With DFT-PBEsol, we obtain for AgPt6Mg in Fm-3m, #225 an electrical resistivity at 300 K of 11 μΩ·cm.

With DFT-r2SCAN, we obtain for InHf2C MAX phase in P63/mmc, #194 (under 16 GPa) an electrical resistivity at 300 K of 11 μΩ·cm. When InHf2C (P63/mmc) at ambient pressure is measured, the resistivity is 20 μΩ cm (polycrystal, 295 K).

With DFT-PBEsol, we obtain for TaV in P4/nmm, #129 an electrical resistivity at 300 K of 28 μΩ·cm.

With DFT-r2SCAN, we obtain for AlY2Mg in Fm-3m, #225 an electrical resistivity at 300 K of 31 μΩ·cm.

Calculations on IrLi2Sb in F-43m, #216 with DFT-r2SCAN yield an electrical resistivity at 300 K of 18 μΩ·cm.

With DFT-r2SCAN, we obtain for RhNi3Al4 in Im-3m an electrical resistivity at 300 K of 13 μΩ·cm.

Calculations on CaCu3Si in I4mm (on the lattice of CaPt3Si) with DFT-r2SCAN yield an electrical resistivity at 300 K of 26 μΩ·cm.

Calculations on Mo5Ti3 in P4mm, #99 with DFT-r2SCAN yield an electrical resistivity at 300 K of 39 μΩ·cm.